DFT results

When a neutral V_{Mg} center (site 1 of 2) in SnHfMg₂O₆ [#146] (40-atom simulation cell) is calculated with DD-r2SCANH, the computed widest gap near the Fermi level is 4.699 eV, the computed gap between filled and empty levels is 0.884 eV, the net spin moment of the cell is 2 μB and the largest spin moment on one atom is 0.373 μB.
When Cl substituting for O (next to 1 Hf and 2 Sn) in HfSnO4 [Pmmm] (12.5% Cl) is calculated with vdW-DF-cx, the computed widest gap near the Fermi level is 0.599 eV and the computed gap between filled and empty levels is 0.000 eV.
When a neutral Cu interstitial in K4CdBr6 [R-3c] (44-atom cell) is calculated with N12 (remark: doubtful: the moment doesn't fit the electron count, so bands are partly filled on this k-mesh), the computed widest gap near the Fermi level is 2.066 eV and the computed gap between filled and empty levels is 0.000 eV.
When a Si_{As} center in AsOF [#33] (1 out of 8) is calculated with HSE06+D3, the computed widest gap near the Fermi level is 3.068 eV, the computed gap between filled and empty levels is 3.068 eV, the net spin moment of the cell is 1 μB and the largest spin moment on one atom is 0.305 μB.
We ran HSE06 hybrid DFT on a Rh_{Ge} center in quartz-type GeO₂ (dopant: Rh, 16.7%) and found that its computed widest gap near the Fermi level is 2.559 eV, its computed gap between filled and empty levels is 2.559 eV, its net spin moment of the cell is 1 μB and its largest spin moment on one atom is 0.560 μB. When undoped GeO2 (hexagonal, quartz type, P3121) is measured, the band gap is 6.6 eV.
When Ca substituting for Ba (6-fold site) in Ba3V2O8 [R-3m] (16.7% Ca) is calculated with HISS, the computed widest gap near the Fermi level is 6.323 eV and the computed gap between filled and empty levels is 6.323 eV. In experiments on undoped Ba3V2O8 (R-3m), the band gap is 3.8 eV (powder, diffuse reflectance).
We ran vdW-DF3-opt2 on a Bi_{Te} center (site 2 of 2) in Ag₂BaTe₂ [#62] (1 out of 16) and found that its computed widest gap near the Fermi level is 0.429 eV and its computed gap between filled and empty levels is 0.000 eV.
When a Ti_{Sc} center (site 2 of 2) in GaSc₂YN₄ [#6] (1 out of 8) is calculated with AM05, the computed widest gap near the Fermi level is 1.479 eV and the computed gap between filled and empty levels is 0.000 eV.
When NbZrNO₃ [#4] is calculated with r2SCAN0, the computed widest gap near the Fermi level is 4.771 eV and the computed gap between filled and empty levels is 4.771 eV.
We ran DFT-LDA on Cs₃SbTe₃ [#160] and found that its computed widest gap near the Fermi level is 1.091 eV and its computed gap between filled and empty levels is 1.091 eV.
We ran r2SCAN meta-GGA on Rh₄BaO₈ [#166] and found that its computed widest gap near the Fermi level is 1.882 eV and its computed gap between filled and empty levels is 0.000 eV.
When a neutral Te_{Cd} center (site 1 of 5) in Zn₂Cd₅Te₇ [#160] (42-atom simulation cell) is calculated with HSE06 hybrid DFT, the computed widest gap near the Fermi level is 1.296 eV and the computed gap between filled and empty levels is 1.296 eV.
We ran HSE06 hybrid DFT on an Al_{Mn} center in MnRbI₃ [#194] (1 out of 6) and found that its computed widest gap near the Fermi level is 1.885 eV, its computed gap between filled and empty levels is 0.910 eV, its net spin moment of the cell is 4 μB and its largest spin moment on one atom is 4.530 μB.
When a neutral As vacancy (site 6 of 8) in GaAl3As4 [R3m] (48-atom cell) is calculated with r2SCAN meta-GGA (remark: doubtful), the computed widest gap near the Fermi level is 0.379 eV. Experiment gives undoped Ga0.25Al0.75As (alloy, F-43m) a band gap of 2.0 eV (300 K, indirect, Schottky barrier photoresponse).
We ran GW (G₀W₀@PBE) on Cs2Hg3Se4 [C2/m] and found that its computed widest gap near the Fermi level is 1.946 eV and its computed gap between filled and empty levels is 1.946 eV. In the lab, Cs2Hg3Se4 (Ibam) shows a band gap of 2.6 eV.
We ran r2SCAN meta-GGA on a neutral V_{As} center (site 2 of 3) in Al₆As₅Sb [#21] (24-atom simulation cell) (remark: doubtful) and found that its computed widest gap near the Fermi level is 0.453 eV.